Simulation summary

## monoclinic GeSi6C (Pm, #6), [010] axis strained uniaxially by +0.8%
GGA-PBEsol results
average volume per atom: 17.6 Å³/atom

## tetragonal TiPdGe (P4/nmm, #129)
GGA-PBEsol results
density of states N(E) averaged over approximately EF ± 0.2 eV: 0.793 states/eV per atom

## orthorhombic ordered AgCl0.5I0.5 (Amm2, #38)
LDA results
average volume per atom: 22.6 Å³/atom

## tetragonal Ni2AlSb (P4mm, #99), under biaxial strain of -1.5% in the (100) plane
GGA-PBE results
density of states N(E) averaged over approximately EF ± 0.2 eV: 0.414 states/eV per atom
average electron speed at the Fermi level: 4.870 10⁵ m/s
mean in-plane stress σ∥ (positive = tensile): -1.693 GPa

## tetragonal VMnP (P4/nmm, #129), under biaxial strain of +1% in the (110) plane
GGA-PBE results
relative change in the (110) interplanar spacing: -0.469 %

## SnCuO2, sheet
PBE+D3(BJ) results
remark: doubtful
WF: 5.05 eV

## orthorhombic HfWTi2O8 (Imm2, #44), [010] axis strained uniaxially by -0.8%
r²SCAN results
longest Ti–X distance (X = first-shell neighbor): 2.009 angstrom
mean transverse normal strain: 0.161 %

## bcc Rb
GGA-PBE results
average volume per atom: 91.2 Å³/atom
experiment: volume = 87.10 Å³/atom (5 K, diffraction)

## rhombohedral BiAlO3 (R3c, #161)
HSE06@PBE results
calculated minimum vertical band gap: 4.003 eV

## CdZn5O6 (P3m1)
GGA-PBE results
average volume per atom: 13.0 Å³/atom

## HfPtSSe3, sheet
HSE06@PBE results
calculated bandgap: 1.23 eV

## zinc-blende InP (F-43m, #216), [110] axis strained uniaxially by -0.75%
GGA-PBEsol results
average volume per atom: 25.3 Å³/atom
experiment: unstrained InP (F-43m): volume = 25.27 Å³/atom (diffraction)